Calculated properties

Q: What does r2SCAN give for Bi1 Cl2 Cu1 S1 (space group Cmcm) (remark: doubtful)?
A: The mh* (harmonic average over directions) is 1.192 mₑ.

Task: estimate the EAM (force field) result for Al1 Ni6 Pd1 (space group P4/mmm) (-0.8% isotropic strain within the (001) plane).
Answer: strain energy 0.708 meV per atom and average in-plane normal stress (+ tensile, − compressive) -1.196 GPa

Task: estimate the MACE-MPA-0 (machine-learned potential) result for O1 Pb1 (space group Fm3̄m).
Answer: G_VRH 32.53 GPa, polycrystalline Young's modulus (Hill) 87.44 GPa, C11 151.1 GPa, C12 64.71 GPa, C44 26.86 GPa and ν (Hill average) 0.344

Q: What does r2SCAN give for Y2HfTiO7 (space group Cm) (at 5 GPa) (remark: doubtful)?
A: The mh* (harmonic average over directions) is 6.160 mₑ.

Task: estimate the PBEsol result for delafossite CuInO2 (space group R-3m) (-3% biaxial strain in the (0001) plane).
Answer: (0001) out-of-plane strain 1.949 %

Q: What does PET-MAD-S 1.6 (machine-learned potential) give for As1 In2 N1 (space group P4̄m2) (-1% isotropic strain within the (001) plane)?
A: The atomic volume is 21 Å³ per atom.

Q: What does PET-MAD-S 1.6 (machine-learned potential) give for SnSi4C5 (space group R3m)?
A: The incompressibility is 196 GPa.

Q: What does r2SCAN give for La3 Sc1 (space group Imm2) (+2.4% axial strain in the [010] direction) (remark: doubtful: the average over energy may be far from the value at the Fermi level itself, and can even change the other way)?
A: The density of states within about 0.2 eV of the Fermi energy is 1.615 states/eV per atom.

Q: What does LDA give for Ge2 Si2 Ta1 Ti1 (space group F222) (biaxially strained by +1.6% in the (001) plane, cell otherwise fixed)?
A: The average nearest-neighbour interatomic distance is 2.578 angstrom, the shortest Ta–neighbor distance in the first coordination shell is 2.610 angstrom and the longest Ta bond length in the first coordination shell is 2.855 angstrom.

Task: estimate the HSE06 result for SiO2 (space group P6222) (+4.5% uniaxial strain along [1-100], other dimensions held).
Answer: calculated energy gap 7.0 eV
As measured, unstrained SiO2 (amorphous, fused silica) has a band gap of 9.0 eV (298 K).

Q: What does RPBE give for C2 Si1 Ta1 (space group P3m1) (at a pressure of 3 GPa)?
A: The density of states within about 0.4 eV of the Fermi energy is 0.300 states/eV per atom.

Q: What does revPBE give for Hf2 Si1 (space group I4/mcm)?
A: The density of states within about 0.2 eV of the Fermi energy is 0.390 states/eV per atom.

Q: What does MACE-MPA-0 (machine-learned potential) give for beta-Y₂Si₂O₇ (+0.5% axial strain in the [010] direction)?
A: The atomic volume is 13 Å³ per atom.
Experiment gives unstrained Y2Si2O7 (C2/m) a volume of 12.91 Å³/atom (100 K, diffraction).

Q: What does revTPSS give for In1 Na1 O1 (space group P4/mmm) (+1.5% isotropic strain within the (001) plane)?
A: The density of states within about 0.2 eV of the Fermi energy is 0.222 states/eV per atom and the mean carrier speed at the Fermi energy is 5.291 10⁵ m/s.

Task: estimate the PET-OMat-S (machine-learned potential) result for Al1 Co6 In1 N2 (space group P4/mmm).
Answer: G_VRH 86.30 GPa, polycrystalline Young's modulus (Hill) 224.8 GPa, C11 323.8 GPa, C12 113.9 GPa, C13 123.1 GPa and C33 337.6 GPa

Q: What does HSE06 give for Ge3 N8 Si3 (space group Pm)?
A: The calculated energy gap is 4.6 eV.

Task: estimate the PBEsol result for Hf1 Ni1 Si4 Ti2 (space group Pm) (remark: doubtful: it includes the strain energy of another functional's geometry).
Answer: formation energy from the elements -0.6 eV per atom

Q: What does r2SCAN give for Hf1 O9 Pb3 Zr2 (space group Cmmm)?
A: The calculated energy gap is 2.9 eV.

Task: estimate the PBE+D3(BJ) result for Al2 S1 Se1 (space group R3m) (R3m ordered phase, 0% dissimilar pairs).
Answer: unit cell dimension a 3.637 angstrom, unit-cell edge length c 47.93 angstrom, density ρ 2.994 g/cm3 and average nearest-neighbour interatomic distance 2.382 angstrom

Task: estimate the SevenNet-0 (machine-learned potential) result for Cr2MnAs3 (space group P-3m1).
Answer: incompressibility 67 GPa

Q: What does HSE06@PBE give for α-LiMgP (-0.5% axial strain in the [110] direction)?
A: The calculated energy gap is 2.2 eV.
Experimentally, unstrained LiMgP (F-43m) has an optical gap of 2.43 eV (taken as a direct gap, at an unstated temperature).

Q: What does PBEsol give for O5 Ta1 V1 (space group P4/nmm)?
A: The formation energy from the elements is -2.7 eV per atom.

Task: estimate the PBEsol result for Ag1 Ga1 O2 (space group R3̄m) (at the lattice parameters of AgInO₂) (remark: without LO-TO splitting).
Answer: maximum zone-center phonon frequency (no LO-TO splitting) 513 cm⁻¹
In the lab, unstrained Ag1 Ga1 O2 (3-layer polytype, R-3m) shows a highest zone-centre phonon of 674 cm⁻¹ (powder, Raman).

Task: estimate the vdW-DF2 result for HTT La₂NiO₄ (remark: doubtful: it includes the strain energy of another functional's geometry).
Answer: formation energy from the elements -2.9 eV per atom

Q: What does PET-OMat-S (machine-learned potential) give for Mn3Co3Ni2N2 (space group P-4m2)?
A: The C44 is 63.92 GPa.

Q: What does PET-OMat-S (machine-learned potential) give for As1 In2 Sb1 (space group P1)?
A: The formation energy from the elements is -0.2 eV per atom.

Q: What does AM05 give for Pb2 Se4 Sn1 (space group Ama2)?
A: The electron effective mass m* is 0.42 mₑ.

Q: What does PBEsol give for As2 Ca2 O1 Sr2 (space group Imm2)?
A: The atomic volume is 25 Å³ per atom.

Task: estimate the revTPSS result for Mg4HfSnSi2N8 (space group P1) (remark: doubtful).
Answer: mh* (harmonic average over directions) 2.494 mₑ

Task: estimate the GW (G0W0@PBE) result for cubic LiI.
Answer: calculated direct gap Eg,dir 6.076 eV
Experiment gives it a band gap of 6.1 eV (NaCl structure).

Task: estimate the PET-OMat-S (machine-learned potential) result for C7 Ge1 Si6 (space group R3m).
Answer: formation energy from the elements -0.2 eV per atom

Q: What does LDA give for Ge2 S5 Sb1 Sc1 (space group P3m1)?
A: The formation energy from the elements is -0.8 eV per atom.